DFT results

At the RPBE level, SnZnTe2 (space group R-3m) (remark: without LO-TO splitting) shows a highest zone-center phonon frequency of 140 cm⁻¹.

At the LDA level, SnGeSeTe (space group Pmm2) (+0.75% biaxial strain in the (001) plane) (remark: without LO-TO splitting) shows a highest zone-center phonon frequency of 161 cm⁻¹.

At the SevenNet-0 (machine-learned potential) level, B2 cobalt aluminide (uniaxial strain ∥ [111]: +4.5%, transverse dimensions constant) (remark: without LO-TO splitting) shows a highest zone-center phonon frequency of 234 cm⁻¹.

According to MACE-MPA-0 (machine-learned potential), RuFe5Pt2 (space group Cmmm) (remark: without LO-TO splitting) has a highest zone-center phonon frequency of 214 cm⁻¹.

According to SevenNet-0 (machine-learned potential), SnGeO₂Se₂ (space group Cmmm) (remark: doubtful: it relaxed to a cell whose proportions differ from the given one's by over 8%; without LO-TO splitting) has a highest zone-center phonon frequency of 528 cm⁻¹.

At the GGA-PBE level, ThCr2Si2-type BaRu₂As₂ (space group I4/mmm) (remark: without LO-TO splitting) shows a highest zone-center phonon frequency of 267 cm⁻¹.

According to PET-MAD-S 1.6 (machine-learned potential), marcasite-type ruthenium ditelluride (space group Pnnm) (+1.2% uniaxial deformation along [100]) (remark: without LO-TO splitting) has a highest zone-center phonon frequency of 221 cm⁻¹. Experiment gives unstrained RuTe2 (Pa-3) a highest zone-centre phonon of 247 cm⁻¹ (single crystal, 80 K, far-infrared reflectance peak).

According to MACE-MPA-0 (machine-learned potential), CsCl-type potassium iodide (remark: without LO-TO splitting) has a highest zone-center phonon frequency of 70 cm⁻¹. Experimentally, KI (Fm-3m) has a highest zone-centre phonon of 101 cm⁻¹ (film, far-infrared transmission).

According to PET-OMAD-S (machine-learned potential), Ta₃VO₁₀ (space group Amm2) (remark: without LO-TO splitting) has a highest zone-center phonon frequency of 1009 cm⁻¹.

According to GGA-PBE, Cr₂CN (space group P4/mmm) (remark: not the ground state; without LO-TO splitting) has a highest zone-center phonon frequency of 556 cm⁻¹.

According to GGA-PBEsol, NiCuAl2 (space group P3m1) (remark: without LO-TO splitting) has a highest zone-center phonon frequency of 365 cm⁻¹.

At the r²SCAN level, an atomically thin sheet of SnSeTe (+2.4% in-plane biaxial strain) (remark: without LO-TO splitting) shows a highest zone-center phonon frequency of 221 cm⁻¹.